Simulation summary

## Ga8PtSc2 (space group P4/mmm, tetragonal)
DFT (r2SCAN) results
ε_2^inter(0.5 eV): 53
ε_2^inter(0.75 eV): 42
ε_2^inter(1 eV): 33
ε_2^inter(1.25 eV): 36
ε_2^inter(1.5 eV): 30
ε_2^inter(2 eV): 27

## Sr2Mg3Cd (space group R-3m)
DFT (r2SCAN) results
abs. cross section per particle volume (small sphere in water, 400–700 nm): 39 μm²/μm³
abs. cross section per particle volume (small sphere in water, 700–1350 nm): 3.5 μm²/μm³

## MgPd12Sc3 (space group P4/mmm, tetragonal)
DFT (r2SCAN) results
R(450 nm): 70 %
R(550 nm): 59 %
R(633 nm): 49 %
R(650 nm): 48 %

## BaGa4O7 (space group Pmn21, orthorhombic)
r2SCAN shifted to the HSE06 gap results
refractive index n_a at 589 nm: 1.80
index of refraction for b-polarized light (589 nm): 1.78
refractive index at 589 nm for light polarized along c: 1.79

## SbTiY (space group P4/nmm, tetragonal)
DFT (r2SCAN) results
C11: 129 GPa
C12: 79.0 GPa
C13: 52.3 GPa
C33: 168 GPa
C44: 51.9 GPa
C66: 91.8 GPa

## YCo4Al (space group P-6m2)
r2SCAN+SOC results
magnetocrystalline anisotropy constant: 2.13 MJ/m³
magneto-crystalline anisotropy energy E_MCA: 0.28 meV per magnetic atom
anisotropy field: 7.2 T
magnetic hardness parameter: 2.21
upper bound on (BH)_max: 109 kJ/m³
spin magnetisation: 0.74 T
experiment: YCo4Al (alloy, P6/mmm): saturation moment per atom 0.7 μB (4 K, magnetisation to 9 T)

## S6SiSn4 (space group Cc, monoclinic)
r2SCAN+rVV10 results
remark: elastically unstable
C44: 9.9 GPa
C55: 6.4 GPa
C66: 1.6 GPa
C15: -2.0 GPa
C25: 3.9 GPa
C35: 6.5 GPa

## ordered Cs0.5Li0.5InBr4 (space group R32, rhombohedral)
r2SCAN+rVV10 results
first-neighbor distance r(In–Br): 2.52 Å
first-neighbor distance r(Li–Br): 2.86 Å
first-neighbor distance r(Cs–Br): 3.91 Å